First-principles data

DFT (LDA) run on HfSn4S4Se6 [P3m1] finished: calculated minimum direct energy gap = 0.766 eV
DFT-HSE06 run on Cu2Ga4AsPSe4 [C222] (remark: doubtful: it includes the strain energy of another functional's geometry) finished: E_form = -0.58 eV atom⁻¹
DFT-r2SCAN run on Mo5Al2C2N [R-3m], cell parameters taken from Ti5Al2C2N finished: average distance from each atom to its closest neighbor = 2.251 Å, mean first-shell distance ⟨R⟩ for the Mo site = 2.139 Å
rev-vdW-DF2 run on molybdenum platinum telluride MoPt3Te8 [C2/m] finished: calculated band-gap energy = 0.00 eV
DFT-HSE06 run on Cs2AuBi [Cmcm], +3% biaxial strain in the (100) plane finished: longest Bi–X distance (X = first-shell neighbor) = 2.760 Å, lattice strain Δd/d_0 of the (100) planes = -1.150 %
TPSS run on Ti3Fe2Pd [P4/mmm], +3% biaxial strain in the (001) plane finished: average DOS within approximately ±0.2 eV of the Fermi level = 0.887 states/eV per atom
r2SCAN+D4 run on C3Br5AuClN [P21/m] (remark: doubtful: it includes the strain energy of another functional's geometry) finished: E_form = 0.06 eV atom⁻¹
r2SCAN+D3(BJ) run on C6H6O7 [P212121] finished: average volume per atom = 9.2 Å³ per atom [expt.: volume 9.64 Å³/atom (292 K, diffraction)]
r2SCAN+D3(BJ) run on C24H20Si [P-421c] finished: conduction-band effective mass = 1.83 m₀
DFT-r2SCAN run on Ta3In2S6 [R32] (remark: doubtful: this method may have relaxed the cell to another structure than the given one) finished: average volume per atom = 22.5 Å³ per atom
GW (G0W0 from r2SCAN) run on CrVO4-type gallium phosphate finished: calculated band-gap energy = 6.27 eV [expt.: GaPO4 (P3121): band gap 7.1 eV]
DFT-PBEsol run on silver lithium titanium sulfide Ag2Li2TiS4 [I-42m] finished: incompressibility = 49 GPa
MACE-MPA-0 (machine-learned potential) run on CaYPd5AsP [P4mm] finished: incompressibility = 104 GPa
DFT-r2SCAN run on Ho2CN2O2 [P-3m1], under 10 GPa (remark: doubtful) finished: directional harmonic mean hole mass ⟨1/m_h*⟩⁻¹ = 2.592 m₀
EAM (force field) run on TiAg [Imma] finished: average volume per atom = 17.7 Å³ per atom [expt.: TiAg (P4/mmm): volume 17.17 Å³/atom (diffraction)]
DFT-r2SCAN run on B20 manganese monosilicide [P213], +1% biaxial strain in (110), no Poisson relaxation finished: average DOS within approximately ±0.2 eV of the Fermi level = 0.330 states/eV per atom, spin polarisation in the vicinity of the Fermi level = -21.22 %, largest local magnetic moment (spin contribution) = 2.233 μB [expt.: unstrained MnSi (B20, P213): ordered moment 0.4 μB (for Mn, approximate, low-temperature helical phase)]